Computed values

Experiment gives Pb (Fm-3m) a superconducting temperature of 7.2 K (roughly). face-centered cubic Pb (mu star: 0.09) was studied in r2SCAN meta-GGA, where its superconducting temperature by Allen and Dynes's formula in r2SCAN equals 8.1 K and its logarithmic mean energy of the phonons that couple, in r2SCAN equals 4.7 meV.